Simulation summary

Compound  Space group  System  experiment  Method  Remark  Result
Pt2Te  C2/m  Pd substituting for Pt (8-fold site), 1 in 24  -  r2SCAN  -  lattice constant a 11.57 Å; lattice constant b 3.831 Å; lattice constant c 5.285 Å; mean distance from the doped site to its 8 nearest neighbours 2.832 Å; change in volume per atom -0.005 %
WMo3Se4Te4  -  2D sheet  -  HSE06  -  lattice constant a 3.398 Å; lattice constant b 11.78 Å; height between the outermost atoms 3.456 Å
CdIn2O4  I41/amd  -  -  PBEsol  -  lattice constant a 6.499 Å; lattice constant c 9.189 Å
InGaP2  R-3m, no. 166  substitutional Hg impurity at the In site, 1 in 8  -  r2SCAN  -  lattice constant a 3.973 Å; lattice constant c 40.32 Å; mean distance from the doped site to its 4 nearest neighbours 2.546 Å; change in volume per atom -0.677 %
SrPdZn  Pnma  -  -  r2SCAN  -  lattice constant a 7.523 Å; lattice constant b 4.520 Å; lattice constant c 7.845 Å; density 6.459 g/cm³; mean distance to the nearest neighbour 2.809 Å; mean distance from Pd to its 4 nearest neighbours 2.699 Å
Cr2AlC  R3m  V substituting for Cr (site 2 of 2), 1 in 14  -  r2SCAN  -  lattice constant a 2.826 Å; lattice constant c 19.05 Å; mean distance from the doped site to its 3 nearest neighbours 1.984 Å; change in volume per atom 0.598 %
La4AlSbSe2  P2/m, no. 10  -  -  r2SCAN  -  lattice constant a 7.791 Å; lattice constant b 4.386 Å; lattice constant c 7.796 Å; density 5.675 g/cm³; mean distance to the nearest neighbour 3.138 Å; mean distance from Se to its 6 nearest neighbours 3.134 Å
Mg4Ni5Sn6  Cm, no. 8  -  -  r2SCAN  -  lattice constant a 7.442 Å; lattice constant b 4.296 Å; lattice constant c 17.82 Å
MgAl2O4 spinel  Fd-3m  -  a = 8.084 Å (spinel, powder)  r2SCAN  -  lattice constant a 8.078 Å
CuAu-ordered CuInS2  -  substitutional As impurity at the In site, 1 in 8  -  r2SCAN  -  lattice constant a 3.926 Å; lattice constant c 5.505 Å; mean distance from the doped site to its 4 nearest neighbours 2.508 Å; change in volume per atom -0.035 %
RhCo2Pt  -  (100) thin film, about 7 Å thick  -  PBEsol  -  lattice constant a 3.687 Å; lattice constant b 7.404 Å; mean distance to the nearest neighbour 2.509 Å; height between the outermost atoms 5.520 Å
PdNi6  I4/mmm, no. 139  substitutional Au impurity at the Ni site (site 2 of 3), 1 in 30  -  PBEsol  -  lattice constant a 2.541 Å; lattice constant c 24.41 Å; mean distance from the doped site to its 12 nearest neighbours 2.559 Å; change in volume per atom 1.773 %
YScAl2N4  C2/m  -  -  r2SCAN  -  lattice constant a 10.18 Å; lattice constant b 3.084 Å; lattice constant c 5.532 Å
VPd3Te8  C2/m  Br substituting for Te (site 1 of 3), 1 in 24  -  r2SCAN  not the ground state  lattice constant a 11.04 Å; lattice constant b 8.057 Å; lattice constant c 8.848 Å; mean distance from the doped site to its 3 nearest neighbours 2.695 Å; change in volume per atom -0.057 %
NbNi5  F-43m, no. 216  substitutional W impurity at the Nb site, 1 in 4  -  r2SCAN  -  lattice constant a 6.512 Å; mean distance from the doped site to its 16 nearest neighbours 2.708 Å; change in volume per atom -0.785 %
L10 AuCu  -  substitutional W impurity at the Au site, 1 in 16  -  PBEsol  -  lattice constant a 2.809 Å; lattice constant c 3.593 Å; mean distance from the doped site to its 12 nearest neighbours 2.684 Å; change in volume per atom -0.164 %